Calculated properties

formula, symmetry, case, functional, remark, volume [Å³ per atom], observed
BiAlGaSb, "P3m1, #156", 3 + 3 superlattice, PET-OMat-S (machine-learned potential), -, 31.9, -
ordered AlSb0.25As0.75, "P3m1, #156", -, PET-MAD-S 1.6 (machine-learned potential), -, 24.5, -
ordered Cd0.25Zn0.75Se0.5Te0.5, "P3m1, #156", -, PET-OMat-S+D3(BJ) (machine-learned potential), -, 26.9, -
Hf2S2TeSe, P3m1, 1 + 1 superlattice, rev-vdW-DF2, -, 24.8, -
ordered HgTe0.25S0.25Se0.5, "P3m1, #156", 1 + 1 superlattice, Stillinger-Weber (force field), -, 28.6, -
ordered Cd0.5Zn0.5Se0.5S0.5, "Pmm2, #25", 1 + 1 superlattice, GGA-PBEsol, -, 23.8, -
ordered MoS1.5Se0.5, "P3m1, #156", -, GFN1-xTB (tight binding), doubtful: it relaxed to a cell whose proportions differ from the given one's by over 8%, 18.5, -
ordered Hg0.5Zn0.5Te0.25S0.25Se0.5, "P3m1, #156", 3 + 3 superlattice, GGA-PBEsol, -, 26.0, -
AgLi, "R-3m, #166", 1 + 1 superlattice, r²SCAN+D4, -, 15.9, AgLi (Pm-3m): volume = 15.90 Å³/atom (diffraction)
orthorhombic SiS2, -, -, optB88-vdW, -, 24.4, volume = 24.65 Å³/atom (diffraction)
Pt, "Fm-3m, #225", -, PW91, -, 15.7, volume = 15.09 Å³/atom (diffraction)
Zn2GeSe2S2, "Fmm2, #42", 1 + 1 superlattice, PET-MAD-S 1.6+D3(BJ) (machine-learned potential), -, 22.4, -
TiN, "P63/mmc, #194", -, PET-OMat-S (machine-learned potential), -, 9.6, TiN (Fm-3m): volume = 9.49 Å³/atom (diffraction)
YLaCF, "R3m, #160", 1 + 1 superlattice, GGA-PBEsol, -, 17.2, -
cubic GaAs, -, -, r²SCAN, -, 22.9, volume = 22.59 Å³/atom (diffraction)
ordered Mg0.25Cd0.75Se0.5S0.5, "P-42m, #111", 2 + 2 superlattice, MACE-MPA-0 (machine-learned potential), -, 27.4, -
AlIn3PNSb2, "Pmm2, #25", 1 + 1 superlattice, GGA-PBEsol, -, 24.6, -
PbSn, "P4/mmm, #123", 1 + 1 superlattice, LAK, -, 32.4, -
CuBa2O2Te, "P4/mmm, #123", -, GGA-PBE, -, 22.9, -
Al4NiRhCu2, "Pmm2, #25", -, r²SCAN, -, 12.7, -
In, "P63/mmc, #194", -, r²SCAN, -, 26.4, In (I4/mmm): volume = 26.02 Å³/atom (diffraction)
Ba2F2IBr, "P4mm, #99", 1 + 1 superlattice, r²SCAN, -, 27.8, -
CsRbSn2Br6, P4/mmm, 1 + 1 superlattice, DFT-LDA, -, 36.7, -
CuCoTi2, "P4/nmm, #129", -, PET-OMat-S (machine-learned potential), -, 13.9, -
Ag4Pt, "R-3m, #166", -, GGA-PBE, -, 17.1, -
ordered AgGaSe0.5S0.5Te, "P3m1, #156", 2 + 2 superlattice, PET-OMat-S (machine-learned potential), -, 22.7, -
V2WTiO8, "P2, #3", 2 + 2 superlattice, r²SCAN, -, 10.5, -
half-Heusler CuMgSb, -, -, GGA-PBEsol, -, 19.5, volume = 19.55 Å³/atom (diffraction)
zinc-blende GaSb, "F-43m, #216", -, AM05, -, 29.3, -
RbYbSSe, "R3m, #160", -, MACE-MPA-0 (machine-learned potential), -, 31.2, -
HgPbMg2Se4, P3m1, 3 + 3 superlattice, PET-OMAD-S (machine-learned potential), -, 29.6, -
HfSTe, P3m1, -, rev-vdW-DF2, -, 26.2, -